Calculated properties

Task: estimate the DFT-r2SCAN result for monoclinic N7 Sc4 Y3 [Cm, monoclinic] (under biaxial strain of -3% in the (001) plane).
Answer: volume 12 Å^3/atom

Experiment gives ZrO2 (monoclinic, P21/c) a highest zone-centre phonon of 757 cm⁻¹ (highest Raman-active mode, Raman spectroscopy).
Q: What does DFT (LDA) give for anatase-type ZrO2 (remark: without LO-TO splitting)?
A: The highest Γ-point phonon frequency is 632 1/cm.

Q: What does DFT (LDA) give for La2Au4CdGe [R-3m]?
A: The density of states within about 0.2 eV of the Fermi energy is 0.471 states/eV per atom.

Q: What does DFT-PBE give for rhombohedral As1 F1 Hg2 [R3m, rhombohedral] (pressurized to 2 GPa)?
A: The unit-cell parameter a is 4.449 Å, the c-axis lattice parameter is 17.23 Å, the crystallographic density Dx is 8.352 g cm⁻³, the mean distance to the closest neighbouring atom is 2.524 Å, the minimum first-shell coordination distance d_min of As is 2.563 Å and the distance from As to its farthest first-shell neighbor is 2.577 Å.

Q: What does MACE-MPA-0 (machine-learned potential) give for NbTa2C3 [P-3m1]?
A: The polycrystalline shear modulus in the Voigt-Reuss-Hill approximation is 204.0 GPa, the aggregate Young's modulus Y (VRH) is 516.3 GPa, the C11 is 625.5 GPa, the C12 is 218.5 GPa, the C13 is 253.6 GPa and the C33 is 597.9 GPa.

Task: estimate the MACE-MPA-0+D3(BJ) (machine-learned potential) result for tetragonal H4 K4 Ni1 Pt1 [P4/mmm, tetragonal] (uniaxially strained by -3% along [110], zero transverse strain).
Answer: energy relative to the unstrained structure 2.107 meV/atom and uniaxial stress (+ tensile, − compressive) -1.178 GPa

Task: estimate the DFT-r2SCAN result for tetragonal Ba3 Hf2 O9 Ti1 [P4/mmm, tetragonal].
Answer: crystallographic density Dx 7.647 g cm⁻³, mean distance to the closest neighbouring atom 2.200 Å, unit-cell parameter a 4.121 Å, c-axis lattice parameter 12.29 Å and average Hf-site bond length (6 nearest neighbors) 2.073 Å

Task: estimate the DFT (LDA) result for beta-Ti.
Answer: density of states within about 0.2 eV of the Fermi energy 2.147 states/eV per atom and Fermi velocity averaged over the Fermi surface 3.134 10⁵ m/s

Q: What does DFT-PBEsol give for tetragonal ordered Zr0.5Ti0.5O2 [P-4m2, tetragonal] (pressurized to 4 GPa) (remark: doubtful)?
A: The average electron effective mass is 0.97 m_0.

Q: What does DFT-PBE give for BiRuAl2O6 [R3]?
A: The density of states within about 0.2 eV of the Fermi energy is 0.424 states/eV per atom, the spin polarisation in the vicinity of the Fermi level is -93.90 % and the maximum atom-resolved spin moment is 0.727 μB.

Q: What does optB88-vdW give for orthorhombic Ge2 Ni1 Ti1 [Pmn2_1, orthorhombic]?
A: The density of states within about 0.2 eV of the Fermi energy is 0.464 states/eV per atom.

Task: estimate the HSE06@PBE result for ilmenite-type ZnGeO3 (under biaxial strain of +1% in the (10-10) plane).
Answer: calculated minimum direct band gap 3.917 eV

Q: What does rVV10 give for trigonal C3 Pt2 Si3 Sn2 [P3m1, trigonal] (in the Ge2Si3C3Sn2 lattice)?
A: The mean distance to the closest neighbouring atom is 2.173 Å and the mean distance between the Pt site and its first-shell neighbors is 2.526 Å.

Q: What does PET-OMat-S (machine-learned potential) give for orthorhombic Hf2 K1 La1 O6 [Pmm2, orthorhombic] (remark: without LO-TO splitting)?
A: The highest Γ-point phonon frequency is 755 1/cm.

Q: What does DFT-PBE give for orthorhombic ordered Ta0.25Nb0.75N [Pmm2, orthorhombic] (+3% strain applied along the [010] axis)?
A: The volume is 11 Å^3/atom.

Task: estimate the DFT-PBE result for a sheet of Fe1 Mn1 Te2 (in-plane uniaxial ε = +2%, ⊥ shortest lattice translation, other dimensions kept constant).
Answer: work function φ 4.4 eV

Measurements on unstrained NaTaO3 (Pnma) find a volume of 12.54 Å³/atom (diffraction).
Task: estimate the DFT-PBE result for orthorhombic NaTaO3 [Pnma, orthorhombic] (-1% strain applied along the [001] axis).
Answer: volume 12 Å^3/atom

Q: What does PW91 give for NbAu [P4/nmm]?
A: The density of states within about 0.2 eV of the Fermi energy is 0.664 states/eV per atom.

Task: estimate the DFT-PBE result for Heusler LiNi2Sn (under biaxial strain of +1% in the (110) plane).
Answer: density of states within about 0.2 eV of the Fermi energy 0.638 states/eV per atom, Fermi velocity averaged over the Fermi surface 5.184 10⁵ m/s, energy relative to the unstrained structure 1.506 meV/atom and average in-plane stress (σxx + σyy)/2 (tensile > 0) 1.843 GPa

Q: What does SCAN give for B2 TiPd [Pm-3m, cubic]?
A: The density of states within about 0.2 eV of the Fermi energy is 1.352 states/eV per atom and the Fermi velocity averaged over the Fermi surface is 3.848 10⁵ m/s.

Task: estimate the PET-OMAD-S+D3(BJ) (machine-learned potential) result for hexagonal C2 Si1 Zr1 [P6_3mc, hexagonal] (under biaxial strain of +1.2% in the (0001) plane).
Answer: volume 13 Å^3/atom

Task: estimate the DFT-PBEsol result for tetragonal Al2 Bi1 Lu1 O6 [P4/mmm, tetragonal] (pressurized to 6 GPa).
Answer: unit-cell parameter a 3.680 Å, c-axis lattice parameter 7.369 Å, crystallographic density Dx 8.886 g cm⁻³, mean distance to the closest neighbouring atom 1.983 Å and average Bi-site bond length (12 nearest neighbors) 2.633 Å

Q: What does PBE+D3(BJ) give for hexagonal Mo1 Nb1 S4 [P-6m2, hexagonal] (+0.5% strain applied along the [1-100] axis)?
A: The density of states within about 0.2 eV of the Fermi energy is 0.430 states/eV per atom.

Q: What does DFT-PBEsol give for monoclinic Bi1 Na6 O8 Sb1 [P2, monoclinic] (under biaxial strain of -1.5% in the (100) plane) (remark: doubtful)?
A: The hole conductivity effective mass (directional harmonic mean) is 4.342 m_0.